Formula & Symmetry & Functional & est. first 4f-to-5d transition energy of Ce(III) in absorption [eV] \\
\hline
cubic LuKCs2H6 & Fm-3m & PBEsol ΔSCF, scaled to measurement & 2.28 \\
Y2Si3O3N4 & P-421m & r2SCAN+U ΔSCF, scaled to measurement & 2.84 \\